According to DFT (PBEsol), ZrNi2Si (P63/mmc) has an average volume per atom of 13.5 Å^3/atom.

At the SCAN level, tetragonal MgCuSTe (P4/mmm) (1.5 GPa) shows a DOS near EF (about ±0.2 eV) of 0.392 states/eV per atom and a Fermi velocity averaged over the Fermi surface of 5.142 10⁵ m/s.

At the MS2 level, hexagonal W₃GaC₂ (P6₃/mmc) (4 GPa) shows a DOS near EF (about ±0.4 eV) of 0.599 states/eV per atom.

At the optB88-vdW level, Sr2SnS3 (C2/c) (remark: doubtful) shows an electron effective mass of 0.40 m0.

At the SevenNet-l3i5 (machine-learned potential) level, TaAu5 (P4/mmm) shows a formation energy of -0.04 eV atom⁻¹.

According to DFT (r2SCAN), orthorhombic ZrTiMo₂Si₂ (Pmn2₁) (at the lattice parameters of HfZrMo₂Si₂) has a compression modulus of 161 GPa.

According to GFN1-xTB (tight binding), trigonal Mo₃S₃Se₂Te (P3m1) (remark: doubtful: it relaxed to a cell whose proportions differ from the given one's by over 8%; without LO-TO splitting) has a highest optical phonon frequency at Γ of 381 cm-1.

At the HISS level, cubic LiNbIrAl (F4̄3m) shows a calculated E_gap of 0.96 eV.

According to HSE12s, Y3TaO7 (Cmcm) has a calculated E_gap of 5.35 eV.

At the SCAN level, AgCuBi (I4/mmm) (on the lattice of AgCuSn) shows a DOS near EF (about ±0.2 eV) of 0.388 states/eV per atom.

According to DFT (PBEsol), V4TiC5 (R-3m) has a DOS near EF (about ±0.2 eV) of 0.388 states/eV per atom.

According to DFT (r2SCAN), Co3Pd5 (P4/mmm) (-3% biaxial strain in the (001) plane) has an average volume per atom of 13.2 Å^3/atom.

According to DFT (r2SCAN), orthorhombic Nb₇C₂N₅ (Immm) (under biaxial strain of +2% in the (010) plane, other dimensions fixed) has a DOS near EF (about ±0.4 eV) of 0.424 states/eV per atom, an E_strain of 18.02 meV atom⁻¹ and a mean in-plane stress (negative in compression) of 12.78 GPa.

At the vdW-DF level, monoclinic La₂V₂C₃ (C2/m) (remark: doubtful: it includes the strain energy of another functional's geometry) shows a formation energy of -0.45 eV atom⁻¹.

At the PET-OMAD-S (machine-learned potential) level, Al2GaP2As (I4mm) (+1% biaxial strain in the (110) plane) shows an E_strain of 2.171 meV atom⁻¹ and a mean in-plane stress (negative in compression) of 2.015 GPa.

According to r2SCAN+SOC, orthorhombic LuAlC (Cmcm) (at the lattice parameters of YAlC) has a calculated E_gap of 0.00 eV.

According to mBJ, Zn2BiSbO6 (R-3) has a directional harmonic mean hole mass ⟨1/mh*⟩⁻¹ of 1.512 m0 and a median photon energy of the optical transitions of 7.967 eV.

According to DFT (PBEsol), tetragonal CsRb₂PO₄ (I4̄2m) has an average volume per atom of 20.1 Å^3/atom.

According to rVV10, triclinic C₁₂H₁₀Cl₂HgN₂O₄ (P1̄) (1 GPa) has an average volume per atom of 10.5 Å^3/atom. When C12H10Cl2HgN2O4 (P-1) at ambient pressure is measured, the volume is 11.63 Å³/atom (298 K, diffraction).

At the DFT (r2SCAN) level, CuAlTe2 (I-42d) (+3% biaxial strain in the (001) plane, other dimensions held) shows a directional harmonic mean hole mass ⟨1/mh*⟩⁻¹ of 0.305 m0, an E_strain of 17.23 meV atom⁻¹ and a mean in-plane stress (negative in compression) of 3.198 GPa.

According to r2SCAN50, orthorhombic Rb₄AuH₃ (Fmmm) (remark: doubtful: the cells may differ in a second way, such as a distortion that only some of them made, so their differences needn't come from the stated change) has a calculated direct band gap of 4.381 eV.

At the hybrid DFT (HSE06) level, monoclinic Ti₂Si₂O₇ (C2/m) (+1.5% uniaxial deformation along [010]) shows a total magnetic moment per atom of 0.18 μ_B/atom.

According to hybrid DFT (HSE06), monoclinic Zr₄Fe₂Pt₂SbAs₃ (C2) (under biaxial strain of -4.5% in the (100) plane, other dimensions fixed) has a calculated direct band gap of 2.212 eV.

At the SevenNet-l3i5 (machine-learned potential) level, cubic niobium (Nb) (Fd3̄m) shows an average volume per atom of 19.1 Å^3/atom. Measurements on Nb (Im-3m) find a volume of 17.98 Å³/atom (diffraction).